Simulation summary

Formula & Space group & observed & Functional & Volume [A^3/atom] \\
\hline
monoclinic lead copper oxide PbCu$_{2}$O$_{2}$ & C2/c & volume 15.08 Å³/atom (diffraction) & r2SCAN+U & 15 \\
ZnTe & F-43m & volume 28.22 Å³/atom (diffraction) & r2SCAN & 29 \\
orthorhombic Be$_{2}$Ge$_{3}$O$_{8}$ & Pmn2$_{1}$ & - & r2SCAN & 9 \\
orthorhombic BaSnSeS$_{2}$ & Pnma & - & HSE06+D3 & 24 \\
trigonal tantalum niobium vanadium germanide Ta$_{2}$Nb$_{2}$V$_{7}$Ge & P$\bar{3}$m1 & - & PBEsol & 15 \\
tetragonal Be$_{2}$BPN$_{4}$ & I$\bar{4}$ & - & HSE06 & 7 \\
TaFeCo4 & P3m1 & - & r2SCAN & 12 \\
orthorhombic mercury niobium sulfide HgNbS$_{2}$ & Pmc2$_{1}$ & - & r2SCAN+rVV10 & 21 \\
tetragonal Cu$_{9}$Be$_{4}$AuSi$_{4}$B$_{2}$S$_{20}$ & I$\bar{4}$ & - & r2SCAN & 16 \\
NbRhGe & F-43m & - & r2SCAN+rVV10 & 17 \\
orthorhombic LiBO$_{2}$ & Pnma & LiBO2 (P21/c): volume 9.26 Å³/atom (diffraction) & r2SCAN & 10 \\
L12 Mg$_{3}$Sn & - & - & r2SCAN & 22 \\